First-principles data

| crystal | space group | case | experiment | theory | calculated band-gap energy [eV] |
|---|---|---|---|---|---|
| Ba₂OPSbZn₂ | Cm | lattice fixed to that of Ba₂Zn₂PAsO | - | r2SCAN | 0.62 |
| C₄Si₃Zr | Amm2 | lattice fixed to that of TiSi₃C₄ | - | sX-LDA | 1.15 |
| TlGaTe₂ (thallium gallium telluride) | Ama2 | lattice fixed to that of CsGaTe₂ | unstrained TlGaTe2 (I4/mcm): band gap 0.84 eV (thermal gap from electrical transport) | HSE06 | 1.52 |
| NbMoSi (niobium molybdenum silicide) | Pnma | - | - | PBEsol+DMFT | 0.00 |
| NiB | Cmcm | - | band gap 0 eV (metallic, no gap) | PBEsol | 0.00 |
| C₁₂H₈O₂S | C2/c | external pressure of 1.5 GPa | - | B3PW91 | 4.05 |
| WRh₂Al₃ intermetallic | P4/mmm | - | - | r2SCAN | 0.00 |
| C6H2Cl2O4 | P21/c | -2% biaxial strain in the (001) plane | - | HSE06+D3 | 2.01 |
| Cr₂Mn₃Al intermetallic | P4/mmm | external pressure of 10 GPa | - | r2SCAN | 0.00 |
| Xe (xenon) | Im-3m | - | Xe (Fm-3m): band gap 9.3 eV (exciton series limit in absorption and reflection) | DD-PBE0 | 10.13 |
| Cr4Ru | I4/m | -1% biaxial strain in the (100) plane | - | PBEsol | 0.00 |
| Re₃Al₅ intermetallic | Cmmm | - | - | optB88-vdW | 0.00 |
| cubic CaSiO3 perovskite | Pm-3m | -0.75% biaxial strain in the (001) plane | - | r2SCAN | 4.90 |
| K3SiF7 | P4/mbm | - | - | LDA | 6.03 |
| C₁₀H₈Cl₂F₂N₂Pt | P-1 | - | - | r²SCAN+D3(BJ)-ATM+SOC | 2.43 |
| RuIrCuZn intermetallic | F-43m | - | - | PBEsol+DMFT | 0.00 |